DFT results

ScTaO₄ (scandium orthotantalate) (Cmmm) by PBEsol → bulk modulus 203 GPa
SiI₄ (silicon(IV) iodide) (P4̄3m) by rev-vdW-DF2 → volume 43.3 Å³ per atom [experiment: SiI4 (Pa-3): volume = 42.98 Å³/atom (diffraction)]
Cu (copper) (Fm3̄m) by PBEsol → volume 11.3 Å³ per atom [experiment: volume = 11.81 Å³/atom (diffraction)]
MgZn₂O₃ (Imm2) by PBE → mean electron effective mass 0.23 electron masses
Co₂WCrO₈ (P2) by PBE → mean distance from the Cr site to its 6 nearest neighbours 1.938 Å
ordered Hg₀.₇₅Zn₀.₂₅Te (P4̄m2) by PET-OMAD-S (machine-learned potential) → shear modulus (Hill average) 14.25 GPa, Young's modulus (Hill average) 38.43 GPa, elastic constant C11 65.33 GPa, elastic constant C12 24.83 GPa, elastic constant C13 36.47 GPa, elastic constant C33 55.51 GPa
Ba₂ZnTeO₆ (Fm3̄m), -2% isotropic strain within the (001) plane by PET-OMAD-S (machine-learned potential) (remark: without LO-TO splitting) → highest zone-center phonon frequency 689 cm⁻¹
BaPd₂PGe (P4mm) by rVV10 → volume 21.1 Å³ per atom
Sn2GePb5 (Pmm2), +3% biaxial strain in the (001) plane by PBEsol → lattice constant a 4.789 Å, lattice constant b 9.696 Å, lattice constant c 6.447 Å, density 7.465 g/cm³, mean distance to the nearest neighbour 2.840 Å, shortest distance from Sn to its first shell of neighbours 2.758 Å
h-magnesium monoxide (P6₃/mmc), under uniaxial strain of +2.25% in the [0001] direction, other dimensions fixed by GW (G₀W₀@PBE) → calculated smallest direct gap 5.257 eV [experiment: unstrained MgO (rock salt, Fm-3m): band gap = 7.83 eV]
Bi2Te3-type indium sesquitelluride (R3̄m) by PBE+D3(BJ) → formation energy -0.25 eV per atom [experiment: In2Te3 (F-43m): formation enthalpy = -191.6 kJ/mol (298.15 K)]
Cs₃RbCr₂O₅ (Cm) by r²SCAN → net magnetic moment 0.55 μB per atom